DFT results

ScMgAl (Imma)
functional: SevenNet-0 (machine-learned potential)
VRH shear modulus G: 27.25 GPa
Young's modulus (Voigt–Reuss–Hill average): 73.09 GPa
Poisson's ratio (Voigt–Reuss–Hill average): 0.341
polycrystalline longitudinal sound velocity: 6.594 km/s
polycrystalline shear wave velocity: 3.239 km/s
Debye temperature from elastic constants: 395.6 K

cristobalite-type boron arsenate (I-4), +2.4% biaxial strain parallel to (110)
functional: PET-MAD-S 1.6 (machine-learned potential)
elastic strain energy: 5.510 meV atom⁻¹
average in-plane stress (σ<sub>xx</sub> + σ<sub>yy</sub>)/2 (tensile > 0): 3.133 GPa

chalcopyrite magnesium silicon phosphide, -2% strain applied along the [110] axis
functional: r²SCAN
a: 5.666 Å
unit cell dimension c: 10.34 Å
density: 2.289 g/cm3
average distance from each atom to its closest neighbor: 2.317 Å
shortest center-to-vertex distance in the Mg coordination polyhedron: 2.526 Å
longest center-to-vertex distance in the Mg coordination polyhedron: 2.539 Å
experiment: unstrained MgSiP2 (I-42d): a = 5.72, c = 10.11 Å; unstrained MgSiP2 (chalcopyrite, I-42d): density = 2.3 g/cm³ (298 K, X-ray)

Be<sub>4</sub>IrAl (F-43m)
functional: PBEsol
remark: doubtful
ε(0): 30.4